Calculated properties

Crystal & Symmetry & Case & Theory & Remark & Result & experiment \\
\hline
Ge₂In₂Te₅ & P-3m1 & - & PET-OMat-S (machine-learned potential) & doubtful: it includes the strain energy of another functional's geometry & energy of formation -0.2 eV per atom & - \\
TiW₄ & Fmmm & (001)-plane biaxial strain: +1.6% & PET-OMat-S (machine-learned potential) & - & volume 16 Å³ per atom & - \\
γ-AgI & - & (001)-plane biaxial strain: +3% & PBE+D4 & - & theoretical smallest direct gap 1.279 eV & unstrained AgI (zincblende, F-43m): band gap = 2.8 eV \\
KMgBO₃ & P6₃/mmc & - & PBEsol & - & density 3.081 g/cm³; mean distance to the nearest neighbour 1.722 Å; lattice constant a 5.222 Å; lattice constant c 5.579 Å; mean distance from the K site to its 8 nearest neighbours 2.657 Å & KMgBO3 (P213): density = 2.543 g/cm³ (powder, X-ray density, X-ray diffraction) \\
ordered Ge₁.₅Si₁.₅N₄ & P31c & (0001)-plane biaxial strain: +2% & PBE0@PBE & - & theoretical band gap 5.4 eV & - \\
CrMnPGe & Cm & uniaxially strained by -2% along [100] & LAK & doubtful & net moment 0.0 μB per atom & - \\
BaPbTi₂O₆ & Pmm2 & ε_biax = +3% in the (100) plane, all other strains zero & HSE06 & - & theoretical smallest direct gap 4.046 eV & - \\
KSrVO₄ & Pnma & (100)-plane biaxial strain: +3% & PET-OMAD-S (machine-learned potential) & - & energy relative to the unstrained cell 8.885 meV/atom; mean in-plane stress, positive in tension 3.008 GPa & - \\
NbTe2 & - & sheet & MACE-MPA-0 (machine-learned potential) & - & mean in-plane Young's modulus of the sheet 59.94 N/m & - \\
h-BN & - & (0001)-plane biaxial strain: +1% & rVV10 & - & mean electron mass 0.55 electron masses & - \\
LaZn₂ & Imma & - & r2SCAN & - & volume 22 Å³ per atom & volume = 23.00 Å³/atom (diffraction) \\
Ti₂PdZn & P4/mmm & (001)-plane biaxial strain: +2% & rSCAN & - & theoretical band gap 0.0 eV & - \\
Pt₃PdGeSi₃ & Pm & (010)-plane biaxial strain: +1.5% & PBEsol & - & volume 15 Å³ per atom & - \\
AgCu₂Al & R-3m & - & PW91 & - & density of states within about 0.2 eV of the Fermi level 0.279 states/eV per atom & - \\
beta-SiC & - & uniaxially strained by +3% along [110] & vdW-DF-cx & - & mean electron mass 0.30 electron masses & unstrained SiC (3C, F-43m): electron mass = 0.32 m_e (conductivity) \\
La4Se3S2O2 & Amm2 & - & PBE & - & energy of formation -2.1 eV per atom & - \\
Ba₂PbTiO₆ & Fm-3m & - & SevenNet-l3i5 (machine-learned potential) & without LO-TO splitting & top optical phonon 687 cm⁻¹ & - \\
K5AgSe3 & P-62m & - & PBE+D3 & doubtful & hole mass (harmonic mean over directions) 4.038 m_e & - \\
Ni2In-type Mn₂Sn & - & - & PBEsol & - & spin polarisation near the Fermi level -16.16 %; largest spin moment on one atom 2.953 μB; Drude plasma energy (mean over directions) 3.855 eV; Drude plasma energy (along c) 3.252 eV; resistivity times mean free path, ρλ (mean over directions) 13.82 10⁻¹⁶ Ω m²; resistivity times mean free path, ρλ (in the basal plane) 13.30 10⁻¹⁶ Ω m² & - \\
NaBaNbBiO₆ & F-43m & under 12 GPa pressure & CHGNet 0.3.0 (machine-learned potential) & - & volume 14 Å³ per atom & - \\
Fe₃GaBi & R-3m & ε_biax = +1.6% in the (0001) plane, all other strains zero & PBE & - & net moment 1.3 μB per atom & - \\
In3GaS6 & R3 & - & PBE & doubtful: the gap is so narrow that the bands may be inverted & mean electron mass 0.06 electron masses & - \\
YScAlN3 & C2/m & +1.2% uniaxial strain along [001] & PBE & - & mean electron mass 0.29 electron masses & - \\
melonite (NiTe₂) & - & (0001)-plane biaxial strain: +2% & PBE+D3(BJ) & - & volume 22 Å³ per atom & unstrained NiTe2 (P-3m1): volume = 22.94 Å³/atom (diffraction) \\
In2Ga2SeTe3 & Fmm2 & +1.5% biaxial strain in the (100) plane & r2SCAN+rVV10 & - & hole mass (harmonic mean over directions) 0.377 m_e & - \\
GaAlPAs & Pmm2 & +0.5% biaxial strain in the (001) plane & PBEsol & - & volume 22 Å³ per atom & - \\
CsFeRhF6 & Imma & - & PBE+U & - & largest spin moment on one atom 3.790 μB & - \\
L12 MnNi₃ & Pm-3m & - & MEAM (force field) & without LO-TO splitting & top optical phonon 318 cm⁻¹ & - \\
MoTe₂ & - & isolated sheet, uniaxial strain of +1.5% parallel to the shortest primitive vector & LDA & - & energy relative to the unstrained cell 1.156 meV/atom; uniaxial stress, positive in tension 0.668 N/m & - \\
LuGaO3 & P63/mmc & - & PBE & - & energy of formation -2.8 eV per atom & - \\
ordered CuGa₀.₅Al₀.₅O₂ & P-3m1 & ε_biax = +2.4% in the (0001) plane, all other strains zero & PBEsol & - & energy relative to the unstrained cell 11.98 meV/atom; mean in-plane stress, positive in tension 7.587 GPa & - \\
Hg₆Si₂O₇ & - & isolated sheet, uniaxial strain of +1.2% parallel to the shortest primitive vector & PBE & - & electron affinity 3.6 eV & - \\